DFT results

r2SCAN+U predicts that SrCuW₂O₈ (strontium copper tungsten oxide) (space group P1̄, No. 2) has a magnetization M of 0.0 μ_B/atom.
r2SCAN+rVV10 gives CsEuPSe4 (space group P21/m) a magnetization M of 0.0 μ_B/atom.
r2SCAN meta-GGA gives the Sc-Co-Ru compound Sc₃Co₂Ru (space group P4/mmm, No. 123) a magnetization M of 0.0 μ_B/atom.
r2SCAN meta-GGA gives the Nb-Co-Ru compound NbCoRu₂ (space group Amm2, No. 38) a magnetization M of 0.0 μ_B/atom.
r2SCAN meta-GGA predicts that the Cr-Mn-Ir compound CrMn₃Ir₁₂ (space group P4/mmm, No. 123) has a magnetization M of 0.2 μ_B/atom.
r2SCAN meta-GGA gives β-Ti3Au (space group Pm-3n) a magnetization M of 0.0 μ_B/atom.
r2SCAN meta-GGA gives the V-W-Fe compound V₁₅WFe₄ (space group P4/mmm, No. 123) a magnetization M of 0.0 μ_B/atom.
r2SCAN+U+rVV10 gives VOI2 (space group Immm) a magnetization M of 0.0 μ_B/atom.
r2SCAN meta-GGA predicts that Fe2Co2NiIrAl2 (space group P-4m2) has a magnetization M of 1.3 μ_B/atom.
r2SCAN+rVV10 predicts that K₃LiPa₂Se₆ (potassium lithium protactinium selenide) (space group C2/m, No. 12) has a magnetization M of 0.0 μ_B/atom.
r2SCAN+rVV10 predicts that Tl3VSb3Se8 (space group R-3m) has a magnetization M of 0.0 μ_B/atom.
r2SCAN meta-GGA gives BaNiZr₂N₄ (barium nickel zirconium nitride) (space group Cmcm, No. 63) a magnetization M of 0.0 μ_B/atom.
r2SCAN+U predicts that CeCrSbO6 (space group P-31c) has a magnetization M of 0.0 μ_B/atom.
r2SCAN+U gives EuMnTeO₆ (space group P312, No. 149) a magnetization M of 1.1 μ_B/atom.
r2SCAN+U predicts that LiFePO₄ (space group Cmcm, No. 63) has a magnetization M of 0.0 μ_B/atom. Measurements on LiFePO4 (orthorhombic olivine, Pnma) find a saturation moment per atom of 0.6286 μB (single crystal, in a saturating field, 5 K, pulsed-field magnetization).
r2SCAN meta-GGA predicts that AcRhF7 (space group P21) has a magnetization M of 0.0 μ_B/atom.